Simulation summary

r2SCAN+rVV10 with HSE06 band edges predicts that Cd on Te's site in MgCd3Te4 [I-42m] (remark: further charges may be stable) has an emission linewidth at 300 K for hole capture by the 0 charge state of 0.39 eV.
DFT-r2SCAN predicts that the (111) surface plane of cubic La2O3 [Ia-3, No. 206] (terminated by 3 O, with 3 O and 3 O beneath, from the bulk band edges) has an ionization potential of 5.26 eV.
r2SCAN+rVV10 predicts that an isolated Cr solute atom in BaAs3 [C2/m, No. 12] (remark: it replaces As; with a chemical potential of -0.2 eV for the replaced atom) has a solution enthalpy referenced to the pure solute element of 1.05 eV.
DFT-r2SCAN predicts that X1 phase Y2SiO5 has an average volume per atom of 12.5 A^3/atom. Experiment gives Y2SiO5 (C2/c) a volume of 13.83 Å³/atom (diffraction).